SnSi3C4 (space group P3m1) was studied in DFT (PBE), where its ⟨ε_∞⟩ equals 7.714.

Within DFT (PBE), cubic CdS (space group F-43m, No. 216) (at a pressure of 1 GPa) (remark: doubtful) is found to have a ⟨ε_∞⟩ of 6.212 and a polarization-averaged long-wavelength refractive index of 2.492. As measured, CdS (hawleyite, F-43m) at ambient pressure has a refractive index of 2.5 (at 589 nm). As measured, CdS (zincblende, F-43m) at ambient pressure has an electronic permittivity of 5.27.

Within DFT-LDA, ScInN2 (space group P3m1) is found to have a ⟨ε_∞⟩ of 6.893.

PtRb₂H₆ (space group Fm-3m, No. 225) (lattice fixed to that of Cs₂PtH₆) was studied in RPBE, where its ⟨ε_∞⟩ equals 2.506, its polarization-averaged long-wavelength refractive index equals 1.583 and its birefringence (n_e − n_o) equals 0.000.

Within DFT (PBEsol), TaAlO₄ (space group I-4m2, No. 119) (-3% isotropic strain within the (001) plane) is found to have a ⟨ε_∞⟩ of 4.459, a polarization-averaged long-wavelength refractive index of 2.112 and a birefringence (n_e − n_o) of 0.028.

Within DFT-LDA, B2 CsCl (biaxially strained by +1.5% in the (001) plane, cell otherwise fixed) is found to have a ⟨ε_∞⟩ of 3.106. Experiment gives unstrained CsCl (Pm-3m) an electronic permittivity of 2.6.

Within DFT (PBEsol), BeS₂ (space group Cccm, No. 66) (+4.5% isotropic strain within the (001) plane) (remark: doubtful) is found to have a ⟨ε_∞⟩ of 7.124 and a polarization-averaged long-wavelength refractive index of 2.669.

wurtzite CuI (space group P63mc) (+1% uniaxial strain along [0001]) was studied in DFT (PBE) (remark: doubtful), where its ⟨ε_∞⟩ equals 6.181 and its polarization-averaged long-wavelength refractive index equals 2.486. Experiment gives unstrained CuI (F-43m) an electronic permittivity of 4.84. Experiment gives unstrained CuI (cubic, F-43m) a refractive index of 2.346 (at 589 nm).

Mg2CdZnO4 (space group P3m1) (+3.6% biaxial strain in the (11-20) plane) was studied in DFT (PBE) (remark: doubtful), where its ⟨ε_∞⟩ equals 4.578 and its polarization-averaged long-wavelength refractive index equals 2.140.

La₂O₃ (space group P6/mmm, No. 191) (biaxially strained by +2% in the (0001) plane, cell otherwise fixed) was studied in DFT-LDA, where its ⟨ε_∞⟩ equals 3.677 and its polarization-averaged long-wavelength refractive index equals 1.917. In experiments on unstrained La2O3 (P-3m1), the electronic permittivity is 4 (from refractive index squared) and the refractive index is 2.03 (at 589 nm, only one index listed).

ordered Hf₀.₅Zr₀.₅Se₂ (space group P-4m2, No. 115) was studied in r2SCAN meta-GGA (remark: doubtful), where its ⟨ε_∞⟩ equals 13.85.

ordered In₀.₂₅Ga₀.₂₅Al₀.₅N (space group I-4, No. 82) (at a pressure of 2.5 GPa) was studied in r2SCAN meta-GGA, where its ⟨ε_∞⟩ equals 5.142.

c-BAs (+0.5% isotropic strain within the (001) plane) was studied in DFT (PBE), where its ⟨ε_∞⟩ equals 9.899.

B1 NaF was studied in PBE+D3(BJ), where its ⟨ε_∞⟩ equals 1.871, its polarization-averaged long-wavelength refractive index equals 1.368 and its birefringence (n_e − n_o) equals 0.000. In experiments on it, the electronic permittivity is 1.74 (rocksalt, long-wavelength electronic) and the refractive index is 1.3258 (NaCl structure, at 589 nm, 298 K).

cubic HfSrO₃ (space group Pm-3m, No. 221) was studied in DFT (PBEsol), where its ⟨ε_∞⟩ equals 4.432, its polarization-averaged long-wavelength refractive index equals 2.105 and its birefringence (n_e − n_o) equals 0.000.

Within DFT (PBE), AlAs is found to have a ⟨ε_∞⟩ of 9.540. As measured, AlAs (F-43m) has an electronic permittivity of 8.2 (zinc-blende).

Ba2ScTaO6 (space group Pmm2) (-3% biaxial strain in the (010) plane, other dimensions held) was studied in DFT (PBEsol) (remark: doubtful), where its ⟨ε_∞⟩ equals 5.203 and its polarization-averaged long-wavelength refractive index equals 2.281.

Within DFT (PBE), AlBaSiH (space group P3m1, No. 156) (biaxially strained by +1% in the (0001) plane, cell otherwise fixed) (remark: doubtful) is found to have a ⟨ε_∞⟩ of 14.39 and a polarization-averaged long-wavelength refractive index of 3.793.

Within DFT (PBEsol), CdK₄P₂ (space group R-3m, No. 166) (uniaxially strained by +1.6% along [11-20], zero transverse strain) (remark: doubtful) is found to have a ⟨ε_∞⟩ of 4.985 and a polarization-averaged long-wavelength refractive index of 2.233.

Within DFT (PBE), ZnTe (biaxially strained by +3.6% in the (001) plane, cell otherwise fixed) (remark: doubtful) is found to have a ⟨ε_∞⟩ of 9.829. In the lab, unstrained ZnTe (sphalerite, F-43m) shows an electronic permittivity of 7.28.

Within PBE+D3(BJ), PtSnS₄ (space group P2/m, No. 10) (remark: doubtful) is found to have a ⟨ε_∞⟩ of 12.44 and a polarization-averaged long-wavelength refractive index of 3.527.

SnMg₂Se₃ (space group Immm, No. 71) was studied in r2SCAN meta-GGA (remark: doubtful), where its ⟨ε_∞⟩ equals 11.22 and its polarization-averaged long-wavelength refractive index equals 3.350.

Within r²SCAN+D3(BJ)-ATM, ordered Ge₀.₅Si₂.₅N₄ (space group I-4, No. 82) (biaxially strained by +4.5% in the (100) plane, cell otherwise fixed) is found to have a ⟨ε_∞⟩ of 4.759 and a polarization-averaged long-wavelength refractive index of 2.182.

Within PBE+D3(BJ), ordered AlTe₀.₅Se₀.₂₅S₀.₂₅ (space group P3m1, No. 156) (remark: doubtful) is found to have a ⟨ε_∞⟩ of 7.628 and a polarization-averaged long-wavelength refractive index of 2.762.

Within DFT (PBEsol), CaLiSb (space group P4/nmm, No. 129) (remark: doubtful) is found to have a ⟨ε_∞⟩ of 11.28 and a polarization-averaged long-wavelength refractive index of 3.358.

AlIn₂P₃ (space group P3m1, No. 156) (biaxially strained by +2% in the (11-20) plane, cell otherwise fixed) was studied in DFT (PBE) (remark: doubtful), where its ⟨ε_∞⟩ equals 10.67 and its polarization-averaged long-wavelength refractive index equals 3.267.

PbMgO₃ (space group R3c, No. 161) was studied in DFT (PBEsol) (remark: doubtful), where its ⟨ε_∞⟩ equals 5.959 and its polarization-averaged long-wavelength refractive index equals 2.441.

Within DFT-LDA, BaCdPF (space group P4/nmm) (+4.5% biaxial strain in the (001) plane) (remark: doubtful) is found to have a ⟨ε_∞⟩ of 8.109 and a polarization-averaged long-wavelength refractive index of 2.848.

Within DFT-LDA, Al4P3As (space group Amm2) (remark: doubtful) is found to have a ⟨ε_∞⟩ of 8.594.

ordered Cd₀.₅Mg₀.₅S₀.₅Te₀.₅ (space group R3m, No. 160) (+1% isotropic strain within the (10-10) plane) was studied in DFT (PBE) (remark: doubtful), where its ⟨ε_∞⟩ equals 6.366 and its polarization-averaged long-wavelength refractive index equals 2.523.

Within DFT (PBE), CuAu-ordered In₀.₅Ga₀.₅P (+2% isotropic strain within the (001) plane) (remark: doubtful) is found to have a ⟨ε_∞⟩ of 12.34.

ordered ZnTe₀.₅Se₀.₅ (space group P-4m2, No. 115) was studied in DFT (PBE) (remark: doubtful), where its ⟨ε_∞⟩ equals 8.386.